Computed values

ScGe2BiO6 (space group Amm2) by r2SCAN meta-GGA => mean atomic volume 14 Å3/atom
AgBaF3 (space group Pm-3m) by SevenNet-0 (machine-learned potential) => mean atomic volume 19 Å3/atom
In2B2P3As (space group R3m) by r2SCAN meta-GGA => mean atomic volume 19 Å3/atom
NaHF2 (space group R-3m) by r²SCAN+D4 => mean atomic volume 11 Å3/atom [expt.: volume = 11.98 Å³/atom (diffraction)]
MnFe3 (space group R-3m), (11-20) in-plane biaxial strain of +0.5% by MEAM (force field) => mean atomic volume 12 Å3/atom
rutile-type NiF2 by PET-OMat-S (machine-learned potential) (remark: not the ground state) => mean atomic volume 12 Å3/atom [expt.: volume = 11.11 Å³/atom (diffraction)]
FePt2Li (space group P4/mmm) by DFT (PBEsol) (remark: not the ground state) => mean atomic volume 13 Å3/atom
MnAu (space group Pm-3m), -0.5% uniaxial strain along [001] by DFT-LDA => mean atomic volume 15 Å3/atom
BaSrHfPbO6 (space group F-43m) by DFT (PBE) => mean atomic volume 15 Å3/atom
Mo (space group Im-3m) by r2SCAN meta-GGA => mean atomic volume 16 Å3/atom [expt.: volume = 15.59 Å³/atom (diffraction)]
Re2MoO9 (space group Cmmm) by DFT (PBEsol) => mean atomic volume 15 Å3/atom
NaBaZrTaO6 (space group F-43m) by SevenNet-l3i5 (machine-learned potential) => mean atomic volume 14 Å3/atom